DFT results

| Crystal | Space group | Case | Method | Result | experiment |
|---|---|---|---|---|---|
| ordered GaP₀.₅As₀.₅ | P3m1 | pressure: 4.5 GPa | DFT (r2SCAN) | computed band gap 1.5 eV | GaP0.5As0.5 (alloy, F-43m) at ambient pressure: band gap = 2.0 eV (300 K) |
| lanthanum aluminate | I4/mcm | - | SevenNet-0 (machine-learned potential) | ΔE relative to Pm3̄m -5.90 meV per atom | - |
| Pb2TiNbO6 | P4/mmm | - | DFT-PBEsol | minimum optical phonon frequency ω_min at the Γ point (imaginary modes negative) -26.92 cm^-1 | - |
| hcp Sr | P63/mmc | - | DFT-PBEsol | average electron speed at the Fermi level 2.452 10⁵ m/s; Drude plasma energy ħω_p averaged over directions 2.075 eV; bare in-plane plasma frequency ωp,ab 1.927 eV; unscreened plasma frequency along c 2.344 eV; (ρλ)_avg over directions 31.68 10⁻¹⁶ Ω m²; basal-plane ρλ 43.70 10⁻¹⁶ Ω m² | - |
| Sn₃PtTe₈ | C2/m | - | r²SCAN+rVV10 | computed band gap 0.0 eV | - |
| ordered Sn₀.₇₅Si₀.₂₅O₂ | Cmmm | +2% biaxial strain parallel to (100) | rigid-ion Morse (force field) | cell volume per atom 11 A^3/atom | - |
| beta-MoGe2 | I4/mmm | at 3 GPa | DFT-PBEsol | lattice parameter along the a axis 3.279 Å; cell parameter along the c axis 8.147 Å; crystal density 9.145 g/cm^3; mean nearest-neighbour distance 2.656 Å; average nearest-neighbor distance at the 10-coordinate Mo site 2.686 Å | MoGe2 (β, I4/mmm) at ambient pressure: a = 3.313, c = 8.195 Å (X-ray diffraction); MoGe2 (β, MoSi2 type, I4/mmm) at ambient pressure: density = 8.91 g/cm³ (calculated from X-ray cell) |
| ordered WSe₁.₅Te₀.₅ | P3m1 | - | optB88-vdW | computed smallest valence-to-conduction band gap at the same k-point 1.180 eV | - |
| TaWS₂Se₂ | - | two-dimensional crystal | WC | electronic density of states near the Fermi level (within about 0.2 eV) 0.398 states/eV per atom | - |
| boron nitride | - | two-dimensional crystal, +2.4% uniaxial strain along the shortest lattice vector, other dimensions fixed | DFT-PBE | computed band gap 4.6 eV | - |
| GST124 | - | two-dimensional crystal | HSE06@PBE | computed smallest valence-to-conduction band gap at the same k-point 0.913 eV | - |
| LuV₂Co₂B | Cmm2 | - | DFT-PBE | computed band gap on the k-point mesh, which may exceed the true gap (0 if below 0.1 eV) 0.00 eV | - |